Simulation summary

Within r2SCAN, orthorhombic copper indium selenide (CuInSe2) (Pna2_1) (nonmagnetic calculation) is found to have a shear modulus of 23 GPa and a Young's modulus of 61.4 GPa. In the lab, CuInSe2 (I-42d) shows a shear modulus of 21.81 GPa (polycrystal, 295 K, from pulse-echo speeds of sound) and a Young's modulus of 58.94 GPa (polycrystal, 295 K, from pulse-echo speeds of sound).
Within r2SCAN, rhombohedral yttrium technetium iodide (YTcI) (R-3m) is found to have a shear modulus of 14 GPa and a Young's modulus of 37 GPa.
Within r2SCAN, Ca2BeN2 (C2/m) is found to have a shear modulus of 36 GPa and a Young's modulus of 93 GPa.
Within r2SCAN, cubic neodymium antimonide (NdSb) (Fm-3m) is found to have a shear modulus of 36.7 GPa and a Young's modulus of 91 GPa.
orthorhombic BeSiN2 (Pna21) was studied in r²SCAN+rVV10, where its shear modulus equals 188 GPa and its Young's modulus equals 447 GPa.
rhombohedral Sc5As4Te (R-3m) was studied in r2SCAN, where its shear modulus equals 58 GPa and its Young's modulus equals 141 GPa.
rhombohedral BeLiAsO4 (R3) was studied in r2SCAN, where its shear modulus equals 51 GPa and its Young's modulus equals 132 GPa.
Within r2SCAN, orthorhombic calcium oxide (CaO3) (Aea2) is found to have a shear modulus of 29 GPa and a Young's modulus of 78 GPa.
Within r2SCAN, calcite-type MgCO3 is found to have a shear modulus of 72 GPa and a Young's modulus of 179 GPa. In the lab, MgCO3 (R-3c) shows a shear modulus of 68 GPa (Voigt-Reuss-Hill average of ultrasonic constants) and a Young's modulus of 169.7 GPa (magnesite).
BaVO3 (P-3m1) was studied in r2SCAN, where its shear modulus equals 65 GPa and its Young's modulus equals 165 GPa.
tetragonal intermetallic Ta2Co (I4/mcm) was studied in r2SCAN, where its shear modulus equals 82 GPa and its Young's modulus equals 221 GPa.
Within r2SCAN, CaZn (Cmcm) is found to have a shear modulus of 15 GPa and a Young's modulus of 39 GPa.
Within r2SCAN, HfZrC (C2/m) is found to have a shear modulus of 61 GPa and a Young's modulus of 159 GPa.
Within r²SCAN+rVV10, tetragonal zinc manganese sulfide (Zn3MnS4) (I-42m) is found to have a shear modulus of 29 GPa and a Young's modulus of 77 GPa.
Within r²SCAN+rVV10, Hg3Ga2S6 (R3) is found to have a shear modulus of 16 GPa and a Young's modulus of 42 GPa.
cubic intermetallic Rh2MnAl (Fm-3m) was studied in r2SCAN, where its shear modulus equals 94 GPa and its Young's modulus equals 243 GPa.
Within r2SCAN, monoclinic scandium hafnium nitride (ScHf5N5) (C2/m) is found to have a shear modulus of 142.6 GPa and a Young's modulus of 357 GPa.
Nb2Mn9Ge8 (Pnma) was studied in r2SCAN, where its shear modulus equals 69 GPa and its Young's modulus equals 169 GPa.
tetragonal ordered Hf0.75Zr0.25O2 (I-42m) was studied in r²SCAN+rVV10, where its shear modulus equals 74 GPa and its Young's modulus equals 198 GPa.
Within r²SCAN+rVV10, triclinic Ba3Br4Cl2 (P1) is found to have a shear modulus of 15 GPa and a Young's modulus of 39 GPa.
monoclinic intermetallic La3Ni2In3 (C2/m) was studied in r2SCAN, where its shear modulus equals 26 GPa and its Young's modulus equals 69 GPa.
cubic intermetallic MnOs (Pm-3m) was studied in r2SCAN, where its shear modulus equals 140 GPa and its Young's modulus equals 355 GPa.
orthorhombic calcium ruthenium oxide (CaRuO3) (Pnma) was studied in r2SCAN, where its shear modulus equals 83 GPa and its Young's modulus equals 219 GPa.
Within r2SCAN, trigonal intermetallic V2Mn4Al3 (P-3m1) is found to have a shear modulus of 65 GPa and a Young's modulus of 162 GPa.
Within r2SCAN, orthorhombic titanium palladium silicide (TiPdSi) (Pnma) is found to have a shear modulus of 94.3 GPa and a Young's modulus of 241 GPa.
zinc-blende GaP was studied in r²SCAN+rVV10, where its shear modulus equals 58 GPa and its Young's modulus equals 143 GPa. As measured, GaP (F-43m) has a shear modulus of 56.5 GPa and a Young's modulus of 139 GPa (polycrystal, 298 K).
Within r2SCAN, rhombohedral potassium copper arsenide (KCu4As2) (R-3m) is found to have a shear modulus of 22.2 GPa and a Young's modulus of 59 GPa.
Within r2SCAN, hcp Tl (nonmagnetic calculation) is found to have a shear modulus of 5.8 GPa and a Young's modulus of 16.5 GPa. As measured, Tl (P63/mmc) has a Young's modulus of 8.27 GPa. As measured, Tl (hexagonal, P63/mmc) has a shear modulus of 2.8 GPa.
Within r2SCAN, Ti5Si3C (P63/mcm) is found to have a shear modulus of 119 GPa and a Young's modulus of 286 GPa.
Within r2SCAN, LaCoGeN (P4/nmm) is found to have a shear modulus of 73 GPa and a Young's modulus of 187 GPa.
Within r2SCAN, monoclinic barium copper oxide (Ba2Cu2O3) (C2/m) is found to have a shear modulus of 18 GPa and a Young's modulus of 48 GPa.
B1 CaS was studied in r2SCAN, where its shear modulus equals 43 GPa and its Young's modulus equals 105 GPa.